Within MS2, BaCuSeF (space group #129) is found to have a volume of 20.1 Å³ per atom.
KPb₂Cl₅ (space group #14) was studied in r²SCAN-L (remark: it relaxed far from the starting structure), where its lattice constant a equals 8.843 Å, its lattice constant b equals 7.962 Å, its lattice constant c equals 12.548 Å and its cell angle β equals 89.99 degrees.
Within r²SCAN+rVV10, rhombohedral BiI₃ is found to have a calculated least direct gap of 2.74 eV. In the lab, it shows a smallest direct gap of 1.96 eV (single crystal, spectroscopic ellipsometry).
Na2MnGe2Se6 (space group I4/mcm) was studied in vdW-DF3-opt2, where its calculated band gap equals 0.92 eV. Experimentally, Na2MnGe2Se6 (I4/mcm) has an optical gap of 1.93 eV (an indirect gap, at an unstated temperature, by UV-vis-NIR spectroscopy).